HSE06 run on Sr2Pd2Ag (space group C2/c) finished: computed E_g = 0.00 eV
r2SCAN run on BaCu2O2 (space group I41/amd), +2% uniaxial strain along [100] finished: mean atomic volume = 16.7 Å^3/atom [lab value: unstrained BaCu2O2 (I41/amd): volume = 16.48 Å³/atom (diffraction)]
HSE06+D3 run on Mg3Sn2ZnO6 (space group P4mm), at 3 GPa finished: (V − V_0)/V_0 = -10.87 %
HSE06+D3(BJ) run on 1T-niobium ditelluride, -2.4% uniaxial strain along [11-20] finished: average DOS within approximately ±0.2 eV of the Fermi level = 0.494 states/eV per atom, average Fermi velocity = 5.866 10⁵ m/s, elastic strain energy = 5.334 meV/atom, uniaxial normal stress (compression negative) = -3.056 GPa
r2SCAN run on Co2NbTa3W2 (space group Pmm2, #25), on the lattice of Ta3NbW2Ru2 finished: average DOS within approximately ±0.2 eV of the Fermi level = 0.716 states/eV per atom, degree of spin polarisation around E_F = 45.37 %, largest atomic spin magnetic moment = 1.625 Bohr magnetons
HSE06+D3 run on carbon ditelluride (space group P42/mnm, #136) finished: unit-cell parameter a = 7.080 Å, unit-cell parameter c = 4.830 Å, volumetric mass density = 3.666 g/cc, mean nearest-neighbour (NN) spacing = 1.896 Å, minimum first-shell distance around Te = 1.896 Å, maximum first-shell Te–neighbour separation r_max = 1.896 Å
GW (G₀W₀@r2SCAN) run on C6H6O7 (space group P212121, #19), at 2 GPa finished: computed E_g = 7.84 eV
PBEsol run on Ga2Al4As5P (space group P3m1) finished: Debye temperature from elastic wave velocities = 372.2 K
r2SCAN run on Pd3Si4 (space group R-3m, #166) finished: enthalpy of formation = -0.29 eV atom⁻¹
SevenNet-0 (machine-learned potential) run on niobium monoxide (space group P4/nmm, #129) finished: mean atomic volume = 11.4 Å^3/atom [lab value: NbO (Pm-3m): volume = 12.44 Å³/atom (diffraction)]
BEEF-vdW run on Mg3Pt2Sn4 (space group C2/m, #12) finished: average DOS within approximately ±0.2 eV of the Fermi level = 0.440 states/eV per atom
PBEsol run on Co2GaHf (space group Fm-3m, #225) finished: mean atomic volume = 13.1 Å^3/atom
HSE06 run on CsKP3 (space group Fmmm, #69) finished: computed minimum direct band gap = 1.383 eV
PBEsol run on CoFe5GeMn (space group Cm, #8) finished: mean atomic volume = 11.1 Å^3/atom
LDA run on CsNa2Sb (space group R-3m, #166) finished: electron effective mass m* = 0.07 m0
HSE06 run on Ca2InIrO6 (space group C2/m, #12) finished: largest atomic spin magnetic moment = 1.265 Bohr magnetons
SOGGA11 run on Pb2SSe3Sn2 (space group P3m1, #156) finished: mean atomic volume = 34.6 Å^3/atom
HSE06+D3(BJ) run on N2S6V (space group R3, #146) finished: computed E_g = 0.00 eV
vdW-DF-cx run on CoRh (space group Pm-3m, #221) finished: average DOS within approximately ±0.2 eV of the Fermi level = 1.737 states/eV per atom, average Fermi velocity = 2.771 10⁵ m/s, degree of spin polarisation around E_F = -52.03 %, largest atomic spin magnetic moment = 1.977 Bohr magnetons
HSE06 run on gadolinium ditelluride (space group P4/nmm, #129), +1% uniaxial strain along [001] finished: magnetic moment per atom = 2.33 μ_B/atom
PBEsol run on Sn3Ti3CoSeS (space group P-6) (remark: without LO-TO splitting) finished: highest Γ-point phonon frequency = 267 1/cm
PET-OMAD-S (machine-learned potential) run on BiCs2I6In (space group Fm-3m, #225), +3% biaxial strain in the (111) plane, other dimensions held finished: elastic strain energy = 4.060 meV/atom, half-trace of the in-plane stress tensor (compression negative) = 0.529 GPa
PBEsol run on monoclinic zirconia (space group P21/c, #14), -3% uniaxial strain along [001] finished: elastic strain energy = 5.546 meV/atom, uniaxial normal stress (compression negative) = -4.636 GPa
EAM (force field) run on Ag2MoPt4Ti (space group P-4m2, #115) finished: min. optical phonon freq. at Γ (imag. as negative) = 71.99 1/cm
r2SCAN run on WVO4 (space group I41md) finished: unit-cell parameter a = 6.690 Å, unit-cell parameter c = 5.611 Å, volumetric mass density = 7.902 g/cc, mean nearest-neighbour (NN) spacing = 1.930 Å, minimum first-shell distance around V = 1.882 Å, maximum first-shell V–neighbour separation r_max = 2.124 Å
r2SCAN run on Au2CaSn2Y (space group P-3m1, #164) finished: mean atomic volume = 24.2 Å^3/atom
LDA run on MnPt5Zn4 (space group P4/mmm, #123) finished: average DOS within approximately ±0.2 eV of the Fermi level = 0.308 states/eV per atom, degree of spin polarisation around E_F = -8.53 %, largest atomic spin magnetic moment = 3.623 Bohr magnetons
rVV10 run on C4H7I2NS2 (space group Cc, #9), at 10 GPa (remark: doubtful) finished: electron effective mass m* = 1.89 m0
G0W0+BSE run on β-acetonitrile (C2H3N) (space group Cmc21, #36), at 3 GPa finished: ground-state direct-exciton binding energy = 2.939 eV, spectral position of the lowest-energy bright exciton = 7.016 eV, n at 589 nm including e–h interaction = 1.643
WC run on CaZnOTe (space group P63mc) (remark: doubtful: it includes the strain energy of another functional's geometry) finished: enthalpy of formation = -1.61 eV atom⁻¹
HSE06 run on S2Se4Sn5Te4 (space group P3m1, #156) finished: computed E_g = 0.00 eV
HSE06+D3(BJ) run on C18H15IF3NO (space group P1) (remark: doubtful) finished: electron effective mass m* = 2.12 m0